Fe2CoNi2 (Imm2) was studied in MACE-MPA-0 (machine-learned potential), where its shear modulus (VRH average) equals 75.73 GPa, its E_Hill equals 198.4 GPa, its maximum phonon frequency at Γ (simulation cell) equals 235.4 1/cm, its VRH Poisson's ratio equals 0.310, its polycrystalline longitudinal elastic wave velocity v_l equals 5.711 km s⁻¹ and its S-wave velocity of the polycrystalline material equals 2.998 km s⁻¹. tausonite (SrTiO3) was studied in PBE, where its shear modulus (VRH average) equals 108.8 GPa, its E_Hill equals 269.2 GPa, its stiffness matrix element C11 equals 315.6 GPa, its stiffness matrix element C12 equals 98.49 GPa, its stiffness matrix element C44 equals 108.9 GPa and its VRH Poisson's ratio equals 0.237. Measurements on it find a shear modulus of 117 GPa (cubic perovskite), a Young's modulus of 285 GPa, a C11 of 318 GPa (cubic, single crystal, 298 K), a C12 of 102 GPa (single crystal), a C44 of 123.5 GPa (cubic perovskite, single crystal, 295 K) and a Poisson's ratio of 0.226 (perovskite, 298 K, Hill average of single-crystal elastic constants, ultrasonic pulse). Within PET-OMAD-S (machine-learned potential), Pt6Ge2Si (P-6) is found to have a shear modulus (VRH average) of 34.16 GPa, an E_Hill of 97.11 GPa, a stiffness matrix element C11 of 247.3 GPa, a stiffness matrix element C12 of 203.7 GPa, a stiffness matrix element C13 of 192.5 GPa and a stiffness matrix element C33 of 207.1 GPa. Within PET-OMAD-S+D3(BJ) (machine-learned potential), cesium rubidium palladium bromide (CsRbPdBr6) (F-43m) is found to have a shear modulus (VRH average) of 10.21 GPa, an E_Hill of 26.09 GPa, a stiffness matrix element C11 of 28.37 GPa, a stiffness matrix element C12 of 15.19 GPa, a stiffness matrix element C44 of 13.68 GPa and a maximum phonon frequency at Γ (simulation cell) of 261.0 1/cm.